With r²SCAN, we obtain for NbSbV₂ (Ama2) (keeping the Ti₂NbSb lattice) (remark: doubtful) an electron-phonon coupling constant λ of 0.516 and an electrons' mean free path at 300 K of 2.003 nm.
Calculations on Cs₂F₆Pd (P3̄m1) (P = 20 GPa) with r2SCAN+D3(BJ)-ATM yield a lowest optical phonon at the zone centre (negative if imaginary) of 104.5 cm⁻¹, a mean electronic relative permittivity of 3.345, a long-wavelength refractive index (mean over directions) of 1.829 and a birefringence (extraordinary less ordinary index) of -0.005.
With GGA-PBEsol, we obtain for Ag2ZnI4 (I-4) an elastic Debye temperature of 122.2 K.
With HSE, we obtain for Li₂Se₂Sr (P3̄m1) a theoretical smallest direct gap of 4.089 eV.
With r²SCAN, we obtain for Cl₅CsIn₄ (I4/m) (remark: without LO-TO splitting) a highest zone-center phonon of 162 cm-1.
With SevenNet-l3i5 (machine-learned potential), we obtain for MgScCu4 (F-43m) (+2% uniaxial strain along [111]) a lowest optical phonon at the zone centre (negative if imaginary) of 88.57 cm⁻¹.
Calculations on Mo2SSeTe2 (R3m) (+2.4% biaxial strain in the (0001) plane, other dimensions held) with revPBE0 yield a theoretical band gap of 1.3 eV.
With rVV10, we obtain for S₃TaTeW (P3m1) (+3% strain applied along the [11̄00] axis) a lowest optical phonon at the zone centre (negative if imaginary) of 20.30 cm⁻¹.
Calculations on C₆Si₃Ta₂Ti (P3m1) (+2.4% shear deformation between [0001] and [112̄0]) with r²SCAN yield a lowest optical phonon at the zone centre (negative if imaginary) of 50.17 cm⁻¹.
Calculations on AgCsMgTe₂ (I4̄m2) with BLYP yield a mean electronic relative permittivity of 5.838, a long-wavelength refractive index (mean over directions) of 2.416 and a birefringence (extraordinary less ordinary index) of -0.187.
Calculations on ordered In₀.₂₅Al₀.₇₅P₀.₇₅Sb₀.₂₅ (P3m1) with r2SCAN+rVV10 yield a formation energy of -0.4 eV/atom.
With HSE, we obtain for Ge₅Si (P3m1) a theoretical band gap of 1.0 eV.
Calculations on AsGa₂N (P3m1) with N12 (remark: without LO-TO splitting) yield a highest zone-center phonon of 612 cm-1.
Calculations on Ag3CuAl4 (P4/mmm) with PET-OMAD-S (machine-learned potential) yield a lowest optical phonon at the zone centre (negative if imaginary) of 50.10 cm⁻¹.
Calculations on AlCdInSe₃Te (P1) (+3.6% strain applied along the [100] axis) with GGA-PBEsol (remark: doubtful) yield a static dielectric constant of 11.
With r²SCAN, we obtain for Ga₃Os (P4₂/mnm) a volume of 18 Å³/atom.
Calculations on SnBi4Se7 (P-3m1) with HISS+SOC yield a theoretical smallest direct gap of 0.164 eV.
Calculations on orthorhombic AgCNS (Pnnm) (-2% biaxial strain in the (001) plane) with GGA-PBEsol yield a theoretical band gap of 2.1 eV. In the lab, AgCNS (C2/c) shows a band gap of 3.4 eV (powder, nanostructure, diffuse reflectance).
With SevenNet-l3i5+D3(BJ) (machine-learned potential), we obtain for CdGa2HfO6 (P-3m1) a volume of 12 Å³/atom.
Calculations on Co₅Nb₂Rh (I4/mmm) with HSE yield a formation energy of 0.2 eV/atom.
Calculations on BiBr₆CsSr (P312) ((112̄0) in-plane biaxial strain of -0.8%) with PBEsol+D3(BJ) yield a theoretical band gap of 3.6 eV.
Calculations on Cu₃LiTe₄Ti (P4̄3m) ((111) in-plane biaxial strain of +3%) with HSEsol+SOC yield a volume of 25 Å³/atom.
With GGA-PBEsol, we obtain for ordered Sn₀.₅Ge₀.₂Si₀.₃ (R3m) a density of states within about 0.2 eV of the Fermi level of 0.190 states/eV per atom.
Calculations on As₅B₂Ga₂In (R3m) (P = 1.5 GPa) with mBEEF yield a theoretical band gap of 0.0 eV.